{"compound": "SnBa3O", "space_group": "P63/mmc, No. 194", "method": "r2SCAN+rVV10", "shear modulus [GPa]": 23, "Young's modulus [GPa]": 55}
{"compound": "RhCoS3", "space_group": "R-3, No. 148", "method": "QSGW with the vertex", "least direct gap by QSGW with the vertex [eV]": 0.52}
{"compound": "K4UO11C3", "space_group": "C2/c, No. 15", "method": "hybrid DFT (HSE06)", "volume [Å³ per atom]": 16, "observed": "volume = 15.06 Å³/atom (diffraction)"}
{"compound": "ZrScAg3Te5", "space_group": "P21/m, No. 11", "method": "r2SCAN+rVV10", "formation energy [eV per atom]": -0.7}
{"compound": "L1₁-ordered CuPt(01-12)", "method": "DFT (r2SCAN)", "work function [eV]": 5.3}
{"compound": "Al2Mn3MoC2", "space_group": "P3m1, No. 156", "method": "DFT (r2SCAN)", "bulk modulus [GPa]": 166}
{"compound": "CrSeI", "space_group": "Pmmn", "method": "r2SCAN+rVV10 fit to orders, Monte Carlo", "Curie temperature by the fit to orders [K]": 224}
{"compound": "NbBiO3", "space_group": "P21, No. 4", "method": "r2SCAN+rVV10", "density [g/cm³]": 7.35, "energy above competing phases [meV/atom]": 45}